## RbBiSeTe [No. 160]
DFT (r2SCAN) results
remark: without LO-TO splitting
ω_max(Γ): 143 cm⁻¹

## MgHg2ZnS4 [No. 121]
PBEsol0+SOC results
remark: without LO-TO splitting
ω_max(Γ): 343 cm⁻¹

## In2Ga2BAs5 [No. 119], +4.5% [110] uniaxial strain
PET-OMAD-S (machine-learned potential) results
remark: without LO-TO splitting
ω_max(Γ): 514 cm⁻¹

## ZrAl [No. 63], fixed ZrSi cell
PET-OMat-S (machine-learned potential) results
remark: without LO-TO splitting
ω_max(Γ): 464 cm⁻¹

## Ba2PtCu [Amm2]
MACE-MPA-0 (machine-learned potential) results
remark: without LO-TO splitting
ω_max(Γ): 127 cm⁻¹

## Gd2MnNi2 [No. 71]
DFT (r2SCAN) results
remark: without LO-TO splitting
ω_max(Γ): 206 cm⁻¹

## Ga7P2As2Sb3 [No. 160]
DFT-PBEsol results
remark: without LO-TO splitting
ω_max(Γ): 348 cm⁻¹

## CaO [P63/mmc], +1.5% biaxial strain in the (0001) plane
DFT (LDA) results
remark: without LO-TO splitting
ω_max(Γ): 530 cm⁻¹
observed: unstrained CaO (Fm-3m): highest zone-centre phonon = 295 cm⁻¹ (infrared dielectric response)

## CSi3 [No. 187]
DFT (r2SCAN) results
remark: without LO-TO splitting
ω_max(Γ): 762 cm⁻¹

## BaPd2As2 [P4/mmm]
vdW-DF2 results
remark: without LO-TO splitting
ω_max(Γ): 175 cm⁻¹

## Zn4SSeTe2 [No. 8], -3% [010] uniaxial strain
PET-OMat-S (machine-learned potential) results
remark: without LO-TO splitting
ω_max(Γ): 281 cm⁻¹

## chalcopyrite BeGeN2
PET-OMAD-S (machine-learned potential) results
remark: without LO-TO splitting
ω_max(Γ): 760 cm⁻¹

## Ga4AlSb5 [No. 44], applied [001]–[010] shear of +6.75%
DFT-PBEsol results
remark: without LO-TO splitting
ω_max(Γ): 315 cm⁻¹

## Cd3Zn2Se4Te [No. 8], under an applied pressure of 2 GPa
PET-MAD-S 1.6 (machine-learned potential) results
remark: without LO-TO splitting
ω_max(Γ): 226 cm⁻¹

## RbNaTeBr4Cl2 [C2]
HSE12 results
remark: without LO-TO splitting
ω_max(Γ): 258 cm⁻¹

## InGa4As2P3 [No. 160]
DFT-PBEsol results
remark: without LO-TO splitting
ω_max(Γ): 371 cm⁻¹

## ZrPt2SSe5 [No. 156], under uniaxial strain of +2.25% in the [0001] direction, other dimensions fixed
rVV10 results
remark: without LO-TO splitting
ω_max(Γ): 290 cm⁻¹

## Cr6O [P-31m]
hybrid DFT (HSE06) results
remark: without LO-TO splitting
ω_max(Γ): 597 cm⁻¹

## LaAgZn2 [No. 160]
DFT-PBEsol results
remark: without LO-TO splitting
ω_max(Γ): 180 cm⁻¹

## LiAgAl2S4 [No. 82]
DFT (r2SCAN) results
remark: without LO-TO splitting
ω_max(Γ): 441 cm⁻¹

## Cu2SnBr6 [No. 148], under an applied pressure of 2 GPa
r2SCAN+D3(BJ) results
remark: without LO-TO splitting
ω_max(Γ): 220 cm⁻¹

## Au2AgNiIn2 [No. 5], (010) in-plane biaxial strain of +3%
DFT-PBEsol results
remark: without LO-TO splitting
ω_max(Γ): 212 cm⁻¹

## LaMo2Ge2C [No. 123]
HSE12s results
remark: without LO-TO splitting
ω_max(Γ): 499 cm⁻¹

## CdThBr6 [No. 12]
PET-MAD-S 1.6+D3(BJ) (machine-learned potential) results
remark: without LO-TO splitting
ω_max(Γ): 226 cm⁻¹